K$_4$CdP$_2$ in R-3m by r2SCAN+rVV10 -> net magnetic moment 0.00 μB per atom
TlSbTe$_2$ in R-3m by r2SCAN+rVV10 -> shear modulus 17 GPa, Young's modulus 44 GPa
ordered BiTe$_{0.5}$Se$_{0.5}$ in P3m1 by r2SCAN+rVV10 -> net magnetic moment 0.00 μB per atom
NaRhO$_2$ in R-3m by DFT (PBE) -> shear modulus 65 GPa, Young's modulus 165 GPa
LiLuOF$_2$ in Pbcm by r2SCAN meta-GGA -> net magnetic moment 0.00 μB per atom
Mg$_2$Ti$_2$C in P-3m1 by r2SCAN meta-GGA -> net magnetic moment 0.00 μB per atom
K$_2$MnN$_2$H$_2$ in Ibam by r2SCAN meta-GGA -> net magnetic moment 0.00 μB per atom
RbRuO4 in I41/a by r2SCAN+rVV10 -> volume 18.0 Å³ per atom
GdNi$_3$Al$_2$ in P6/mmm by r2SCAN meta-GGA -> calculated band gap 0.00 eV
Cs$_4$CoS$_4$ in P-42$_1$c by r2SCAN meta-GGA -> volume 36.9 Å³ per atom
ZnMn$_2$PN$_4$ in I-42m by r2SCAN meta-GGA -> largest atomic moment 3.49 μB, magnetisation 0.00 T, size of the spin polarisation at Fermi level 0.0 %
Sc$_4$Zr$_3$O$_{12}$ in R3 by r2SCAN meta-GGA -> formation energy -3.79 eV per atom
Lu2Co15Cu2 in C2/m by r2SCAN meta-GGA -> largest atomic moment 1.95 μB, magnetisation 1.23 T, size of the spin polarisation at Fermi level 57 %, lead of parallel spins over the best other order 106 meV per magnetic atom
double perovskite Cs$_2$InSbBr$_6$ by HSE06 hybrid DFT -> calculated least direct gap 0.46 eV
KNaO in I4122 by HSE06 hybrid DFT -> calculated band gap 1.20 eV
CaIn$_2$Se$_4$ in R-3m by HSE06 hybrid DFT -> calculated least direct gap 0.88 eV, density 4.52 g/cm³, energy above competing phases 23 meV/atom
Mg$_2$FeRuO$_6$ in R3 by r2SCAN+U -> largest atomic moment 3.88 μB, magnetisation 0.23 T
K$_2$PbO$_3$ in Cmc2$_1$ by DD-RSH-CAM with spin-orbit coupling -> calculated band gap 4.25 eV
Na3NiSbO5 in C2/m by r2SCAN meta-GGA (remark: the magnetic order is undecided) -> largest atomic moment 1.64 μB, magnetisation 0.00 T, lead of parallel spins over the best other order 0.0 meV per magnetic atom
CsTlPb$_2$F$_6$ in Fm-3m by DFT (PBE) -> volume 23.3 Å³ per atom
CsKPd in P-62m by DFT (PBE) -> net magnetic moment 0.00 μB per atom
Al$_2$ZrTe$_6$ in Pm by r2SCAN+D4 -> density 4.90 g/cm³, energy above competing phases 112 meV/atom, states at Fermi level 0.26 per eV per atom
PbMgGe$_2$O$_6$ in R-3 by r2SCAN+rVV10 -> net magnetic moment 0.00 μB per atom
Ta$_3$Co$_5$B$_2$ in P4/mbm by DFT (PBE) -> formation energy -0.40 eV per atom
Gd(OH)$_2$Br in P2$_1$/m by r2SCAN+rVV10 -> formation energy -2.20 eV per atom
VMnFeGe in F-43m by r2SCAN meta-GGA -> volume 13.0 Å³ per atom
ordered Zr$_{0.5}$Ti$_{0.5}$O$_2$ in I-4m2 by DFT (PBE) -> density 4.29 g/cm³, energy above competing phases 35 meV/atom, cohesive energy 7.20 eV/atom [expt.: Zr0.5Ti0.5O2 (orthorhombic, Pbcn): density 5.15 g/cm³ (theoretical density from unit cell)]
rhombohedral YOF in R-3m by HSE06+D3 -> formation energy -4.14 eV per atom [expt.: formation enthalpy -1235 kJ/mol (powder, 298 K, oxide melt drop solution calorimetry)]
ordered Cs$_{0.5}$K$_{0.5}$TcN$_2$ in I-4 by r2SCAN meta-GGA -> net magnetic moment 0.00 μB per atom
defect chalcopyrite ZnIn$_2$Se$_4$ by a Pourbaix diagram (r2SCAN+rVV10, with tabulated energies of ions and oxides) -> largest share of its atoms other than O and H that dissolve or leave as gas at pH 1 from −0.7 to 0.7 V 100 %, volume of the solids with oxygen that it turns into where it is least stable at pH 1 from −0.7 to 0.7 V, over its own 0.0, largest driving force to decompose in water at pH 1 from −0.7 to 0.7 V 0.81 eV per atom
OsSi in Pm-3m by r2SCAN meta-GGA -> density 14.33 g/cm³, cohesive energy 6.74 eV/atom, states at Fermi level 0.131 per eV per atom [expt.: density 13.98 g/cm³ (CsCl type)]
K$_2$LiMnP$_2$ in P-4m2 by DFT (PBE) -> formation energy -0.43 eV per atom